Computed values

compound	symmetry	system	theory	remark	result	measured
NaLiAu2Pb2Te4	P2, No. 3	-	PET-MAD-S 1.6 (machine-learned potential)	-	VRH shear modulus G 7.86 GPa; E_VRH 21.46 GPa; highest Γ-point phonon frequency of the simulation cell 200.3 1/cm; Poisson's ratio (Voigt–Reuss–Hill average) 0.365; aggregate compressional wave velocity V_P 2.259 km s⁻¹; polycrystalline shear wave velocity 1.043 km s⁻¹	-
WMn2Pt	P4/mmm, No. 123	-	PBEsol+DMFT	-	largest lasting magnetic moment of any d shell in the paramagnetic regime 1.014 μ_B; largest instantaneous d-shell magnetic moment 2.217 μ_B; quasiparticle mass enhancement 1/Z 2.268	-
Ta2Ti5	I4/mmm	-	PBEsol	-	lowest zone-center optical phonon frequency (negative if imaginary) 63.26 1/cm	-
HfZrIn	P4/nmm	-	HSEsol	-	density of electronic states g(E) within roughly 0.2 eV on either side of the Fermi level 0.650 states/eV per atom	-
AlTiTa	P4/nmm	on the lattice of MgTiTa	HSE12s	-	calculated band gap 0.00 eV	-
VMoN	P4/nmm, No. 129	-	r2SCAN	-	ab-plane electron-phonon resistivity at 300 K 59.60 μΩ·cm; 300 K lattice-scattering resistivity along c 102.7 μΩ·cm; electron-phonon coupling constant λ 0.901; mean free path of electrons at 300 K 2.197 nm	-
Mg2TiO4	P-3m1	+4.5% shear strain between [1-100] and [0001]	r2SCAN	without LO-TO splitting	highest-frequency Γ mode without LO–TO splitting 773 1/cm	unstrained Mg2TiO4 (alloy, Fd-3m): highest zone-centre phonon 728 cm⁻¹ (Raman spectroscopy)
ZrRh2Cu	P4/mmm, No. 123	-	PET-OMat-S (machine-learned potential)	-	V/N 15.1 Å³/atom	-
C3Si2	I4_1/amd, No. 141	-	HSE06	-	density of electronic states g(E) within roughly 0.2 eV on either side of the Fermi level 0.110 states/eV per atom	-
RbSrH2F	P4/mmm, No. 123	-	PET-MAD-S 1.6 (machine-learned potential)	-	V/N 21.7 Å³/atom	-
NiAs-type PtSn	-	-1.5% biaxial strain parallel to (0001)	SG4	without LO-TO splitting	highest-frequency Γ mode without LO–TO splitting 190 1/cm	-
BiAlF6	R-3	at 16 GPa	r2SCAN	-	calculated minimum direct energy gap 5.770 eV	-
Y2ZnAl	Fm-3m	-	PBEsol	-	mean free path of electrons at 300 K 6.381 nm	-
L12 Mn3Ge	Pm-3m, No. 221	-2% biaxial strain parallel to (001)	r2SCAN	-	magnetization M 2.31 Bohr magnetons per atom	unstrained Mn3Ge (D0_22, I4/mmm): saturation moment per atom 0.23 μB (298 K, composition Mn3.4Ge)
K2BaSrI6	R3	-0.5% biaxial strain in the (0001) plane	r2SCAN	-	static dielectric constant κ 5.7	-
Ta3MoW4	Cmmm, No. 65	-	HSE06	-	calculated band gap 0.00 eV	-
SnZnSeTe	Pm	-	HISS	-	V/N 31.0 Å³/atom	-
Ba2ZrNbO6	Fm-3m, No. 225	-	PBEsol	without LO-TO splitting	highest-frequency Γ mode without LO–TO splitting 751 1/cm	-
ZrMo2O8	P-3m1, No. 164	-	MS1	-	calculated band gap 3.53 eV	-
BaAu2SiTe3Se	P1, No. 1	+1.6% [100] uniaxial strain, lateral dimensions fixed	PBEsol	-	calculated band gap 0.24 eV	-
CaMgGa3	I-4m2, No. 119	-	PET-MAD-S 1.6 (machine-learned potential)	-	VRH shear modulus G 34.71 GPa; E_VRH 85.28 GPa; C11 92.30 GPa; C12 33.46 GPa; C13 27.39 GPa; C33 110.3 GPa	-
Li2GaBSe4	I-4, No. 82	-	PBEsol	-	electron effective mass m* 0.46 m_0	-
CrNi4	I4/m, No. 87	-	r2SCAN	-	V/N 10.5 Å³/atom	-
CaZnO2	Pnma, No. 62	-	DD-r2SCANH	-	calculated band gap 4.86 eV	-